Calculated properties

C12H8AgN5O3 in #5; LDA; hole mass (harmonic mean over directions): 3.426 m_e
Rh (elemental rhodium) in #225, -1% biaxial strain in the (110) plane; HISS; volume: 13.2 Å³ per atom [experiment: unstrained Rh (Fm-3m): volume = 13.75 Å³/atom (diffraction)]
C20H17N3O3 in #1; HSE06+D3(BJ); theoretical band gap: 4.12 eV
orthorhombic perovskite scandium orthoaluminate; PBEsol; volume: 9.3 Å³ per atom [experiment: volume = 9.30 Å³/atom (diffraction)]
ZrNi2Cu in #139, on the lattice of ZrPd2Cu; PBEsol; density of states within about 0.2 eV of the Fermi level: 0.463 states/eV per atom; mean Fermi velocity: 4.075 10⁵ m/s; largest spin moment on one atom: 0.000 μB
BaGaSiF in P4/nmm, on the lattice of BaAlSiF; PBEsol (remark: doubtful); density of states within about 0.2 eV of the Fermi level: 0.124 states/eV per atom
Ta3Cd2 in I4/mmm; MACE-MPA-0 (machine-learned potential) (remark: doubtful: it relaxed to a cell whose proportions differ from the given one's by over 8%); elastic constant C44: 57.74 GPa; Poisson's ratio (Hill average): 0.364; longitudinal speed of sound in a polycrystal: 3.215 km/s; transverse speed of sound in a polycrystal: 1.488 km/s; elastic Debye temperature: 185.9 K
BeMg6Te7 in #146; HSE06; theoretical smallest direct gap: 3.319 eV; hole mass (harmonic mean over directions): 0.412 m_e
YFe2 in #227; PET-OMat-S (machine-learned potential); energy of formation: -0.04 eV per atom
Fe2Si (diiron silicide) in #164, +1% biaxial strain in the (0001) plane, other dimensions held; PBEsol; energy relative to the unstrained cell: 3.924 meV/atom; mean in-plane stress, positive in tension: 6.091 GPa
ordered Hf0.5Zr0.5Se1.75Te0.25 in #6, -0.75% uniaxial strain along [100]; MACE-MPA-0+D3(BJ) (machine-learned potential); volume: 24.9 Å³ per atom
YPt2Ge2 in #129, at 9 GPa; PBEsol; theoretical band gap: 0.00 eV
Hf3NbO8 in #115; SCAN; theoretical band gap: 0.00 eV
Mg2ZnO3 in #139, +1% biaxial strain in the (100) plane, other dimensions held; PBEsol; mean electron mass: 0.28 electron masses
C22H18N4O6S2 in P21/c, +1.5% uniaxial strain along [100], other dimensions held; HSE06+D3; mean distance to the nearest neighbour: 1.199 Å; shortest distance from O to its first shell of neighbours: 1.221 Å; longest distance from O to its first shell of neighbours: 1.228 Å
AgGaSO in #7, P1 order with 50% unlike pairs; LDA; mean electron mass: 0.15 electron masses
AgCuSe (silver copper selenide) in #194; LDA; energy of formation: 0.06 eV per atom
TaW4MoN6 in P3m1; PBEsol+DMFT; theoretical band gap: 0.00 eV
Ni6Cu2SnPb11 in #6; MACE-MPA-0 (machine-learned potential); energy of formation: 0.10 eV per atom
Sr2TaO4 in #139, +3% uniaxial strain along [100]; r²SCAN; density of states within about 0.2 eV of the Fermi level: 0.349 states/eV per atom; energy relative to the unstrained cell: 9.891 meV/atom; uniaxial stress, positive in tension: 7.075 GPa
MgZrCu in #129; rev-vdW-DF2; energy of formation: -0.13 eV per atom
V2TiReS8 in #25; v2-sregTM; net moment: 0.10 μB per atom
NaMgBiI6 in #149; PBEsol (remark: without LO-TO splitting); top optical phonon: 208 cm⁻¹
Mo2CoB2 in #71; LAK; density of states within about 0.2 eV of the Fermi level: 0.524 states/eV per atom